Simulation summary

formula, space group, system, experiment, method, remark, result
In2 Rh2 Sn1, #164, +3% (0001) biaxial strain, -, optB86b-vdW, -, volume 20.0 Å³ per atom
Au1 Cd2 Ga1 Te4, #121, -, -, SevenNet-0 (machine-learned potential), -, elastic constant C44 13.26 GPa; Poisson's ratio (Hill average) 0.381; longitudinal speed of sound in a polycrystal 2.862 km/s; transverse speed of sound in a polycrystal 1.257 km/s; elastic Debye temperature 130.6 K
Ag3 Ba4 Cu1 Mg4, #107, -, -, PBEsol, -, longitudinal speed of sound in a polycrystal 2.727 km/s; transverse speed of sound in a polycrystal 1.396 km/s; elastic Debye temperature 150.4 K
Al1 B1 Hf1 Ti2, #123, -, -, BEEF-vdW, -, lowest optical phonon at the zone centre (negative if imaginary) 157.5 cm⁻¹
Ga2 Hf1 N4 Zn1, #121, -, -, evGW0@PBEsol, -, calculated smallest direct gap 3.901 eV
HfSiO4, I41/amd, at 20 GPa, HfSiO4 (amorphous) at ambient pressure: band gap 6.0 eV, HSE06, -, calculated band gap 7.17 eV
Sn2F3I, Cmcm, -, -, r2SCAN+SOC, -, energy of formation -1.97 eV per atom
Bi1 K1 Te2, #160, under 3 GPa, -, r²SCAN, -, lattice constant a 4.411 Å; lattice constant c 24.43 Å; density 6.089 g/cm³; mean distance to the nearest neighbour 3.185 Å; mean distance from the Te site to its 6 nearest neighbours 3.266 Å
Cd3 Mg1 Se2 Te2, #156, under 8 GPa, -, r²SCAN, -, volume 27.6 Å³ per atom
magnesium selenate (MgSeO₄), #82, "+1.5% (001) biaxial strain, out-of-plane dimension fixed", -, SevenNet-l3i5+D3(BJ) (machine-learned potential), -, "energy relative to the unstrained cell 0.562 meV/atom; mean in-plane stress, positive in tension 0.332 GPa"
Hf1 N1 Ti2, #65, -, -, PET-OMat-S (machine-learned potential), without LO-TO splitting, top optical phonon 616 cm⁻¹
C4 In1 Sc1 Zr2, #65, -, -, rMS-RPBEl, -, energy of formation -0.07 eV per atom
Ca1 Cl1 S1 Tl1, #160, -, -, optPBE-vdW, -, mean electron mass 1.25 electron masses
P1 Ru1 Se1, #14, -, -, r²SCAN, -, mean distance from the P site to its 4 nearest neighbours 2.396 Å
Cr1 O3 Zn1, #148, -, -, PBEsol+DMFT, -, largest lasting moment of a d shell in the paramagnet 1.972 μB; largest instantaneous moment of a d shell 2.364 μB; mass enhancement of the quasiparticles 4.184
Ca2 Cl3 I3 In2, #8, -, -, WC, doubtful: it includes the strain energy of another functional's geometry, energy of mixing from CaInCl3 and CaInI3 in the Cmcm structure 1.679 meV/atom
Hf1 O1 Y3, #221, -, -, r²SCAN, -, electron-phonon coupling constant λ 0.538; electrons' mean free path at 300 K 3.091 nm
ordered Ti₀.₂₅Hf₀.₂₅Zr₀.₅, #65, -, -, OFR2, -, density of states within about 0.2 eV of the Fermi level 1.512 states/eV per atom; mean Fermi velocity 3.984 10⁵ m/s
anatase TiO2, I41/amd, +2% biaxial strain in the (100) plane, unstrained TiO2 (I41/amd): volume 11.36 Å³/atom (diffraction), r²SCAN, -, volume 11.7 Å³ per atom
C3 In2 N6, #155, -, -, LDA, -, hole mass (harmonic mean over directions) 1.641 m_e
Cs4AuHCl2, P2/m, +0.5% uniaxial strain along [010], -, PBEsol, -, volume 40.3 Å³ per atom
Na2 S4 Sn1 Zn1, #121, -, -, PBEsol+D3(BJ), -, volume 23.7 Å³ per atom
Cl1 O4 Rb1, #121, -, -, OFR2, -, calculated smallest direct gap 5.711 eV
Ag1 Zn1 Zr1, #187, -, -, PET-OMAD-S (machine-learned potential), -, energy of formation -0.22 eV per atom